Task: estimate the HSE result for B2PAs (I-42d) (-0.8% uniaxial strain along [001]).
Answer: volume 12.4 Å³ per atom

Q: What does GGA-PBEsol give for Ag4 Co1 Cu3 (No. 6)?
A: The volume is 14.0 Å³ per atom.

Task: estimate the r²SCAN result for Zr3O (P6322) (+0.5% biaxial strain in the (0001) plane).
Answer: volume 18.1 Å³ per atom
As measured, unstrained Zr3O (R-3c) has a volume of 17.83 Å³/atom (diffraction).

Task: estimate the WC result for Mg4 S1 Se1 Te2 (No. 39).
Answer: volume 29.0 Å³ per atom

Q: What does SevenNet-0 (machine-learned potential) give for Au2 Co1 Sn1 (No. 216)?
A: The volume is 17.6 Å³ per atom.

Task: estimate the GGA-PBEsol result for Cr1 Pd1 Pt1 Rh1 (No. 99).
Answer: volume 13.7 Å³ per atom

Task: estimate the AM05 result for K2YBiS4 (P2/m).
Answer: volume 26.5 Å³ per atom

Q: What does SevenNet-l3i5 (machine-learned potential) give for F6 Na1 Rh1 (No. 148)?
A: The volume is 15.6 Å³ per atom.

Q: What does r²SCAN+D3(BJ) give for Ga2O3 (Pnma) (+2.25% uniaxial strain along [100])?
A: The volume is 11.4 Å³ per atom.
As measured, unstrained Ga2O3 (C2/m) has a volume of 10.44 Å³/atom (273 K, diffraction).

Q: What does GGA-PBEsol give for N2 O1 Zr2 (No. 139) (+3% biaxial strain in the (100) plane)?
A: The volume is 17.9 Å³ per atom.

Q: What does GGA-PBEsol give for Bi1 Pr1 Se3 (No. 63)?
A: The volume is 27.0 Å³ per atom.

Q: What does BEEF-vdW give for WFe3 (P4/mmm)?
A: The volume is 12.7 Å³ per atom.